Nb2SiC [P4/mmm], +1% biaxial strain in the (001) plane by DFT (PBE) -> V/N 14 Å³/atom
L10-ordered PtFe, biaxially strained by -4.5% in the (110) plane by DFT (PBEsol) (remark: not the ground state) -> V/N 13 Å³/atom [experiment: unstrained PtFe (P4/mmm): volume = 13.70 Å³/atom (diffraction)]
TiW [#221], +1.2% [111] uniaxial strain by EAM (force field) -> V/N 17 Å³/atom
B2 nickel monoaluminide [#221], biaxially strained by +0.75% in the (111) plane by DFT (PBE) -> V/N 12 Å³/atom [experiment: unstrained NiAl (Pm-3m): volume = 11.96 Å³/atom (diffraction)]
CaAl2HfO6 [#123] by LAK -> V/N 10 Å³/atom
Sn2GeSiO8 [P3m1] by rigid-ion Morse (force field) -> V/N 23 Å³/atom
cobalt monoboride (CoB) [#62], +1.2% [010] uniaxial strain by PET-OMat-S (machine-learned potential) -> V/N 8 Å³/atom [experiment: unstrained CoB (Pnma): volume = 7.86 Å³/atom (diffraction)]
WTiO4 [#65] by DFT (PBE) -> V/N 11 Å³/atom
NiAg9 [#187] by EAM (force field) -> V/N 17 Å³/atom
In4BP4As [Imm2] by DFT (PBE) -> V/N 24 Å³/atom
δ-titanium dihydride, -1.2% [111] uniaxial strain by DFT (PBEsol) -> V/N 7 Å³/atom [experiment: unstrained TiH2 (Fm-3m): volume = 7.25 Å³/atom (diffraction)]
Ta4RuAl11 [#21] by DFT-LDA -> V/N 15 Å³/atom
ordered Mg0.5Zn0.5Se [#156] by DFT (PBEsol) -> V/N 24 Å³/atom
ZrRuN2 [#166], -3% [11-20] uniaxial strain by SevenNet-0+D3(BJ) (machine-learned potential) -> V/N 11 Å³/atom
PrScAgZn [P4mm] by SevenNet-l3i5 (machine-learned potential) (remark: doubtful: it relaxed to a cell whose proportions differ from the given one's by over 8%) -> V/N 23 Å³/atom
HgZnSeTe [P3m1], +3% biaxial strain in the (11-20) plane by Stillinger-Weber (force field) -> V/N 29 Å³/atom
33R-carborundum [#160] by PET-OMAD-S (machine-learned potential) -> V/N 10 Å³/atom [experiment: SiC (P3m1): volume = 10.35 Å³/atom (diffraction)]
RuCo2Si6 [#164] by MACE-MPA-0 (machine-learned potential) -> V/N 14 Å³/atom
TiO2 [P3221], +1.6% biaxial strain in the (0001) plane by LAK -> V/N 20 Å³/atom [experiment: unstrained TiO2 (P42/mnm): volume = 10.38 Å³/atom (diffraction)]
TaW [#65], -1.5% [100] uniaxial strain by PET-OMAD-S (machine-learned potential) -> V/N 16 Å³/atom
Li8ZrO6 [#148] by DFT (PBE) -> V/N 9 Å³/atom
LuZrNO2 [Pmma] by r2SCAN meta-GGA -> V/N 14 Å³/atom
ordered WS1.5Se0.5 [#156], +2% [11-20] uniaxial strain by DFT-LDA -> V/N 18 Å³/atom
WTiS2Se2 [#156] by rev-vdW-DF2 -> V/N 20 Å³/atom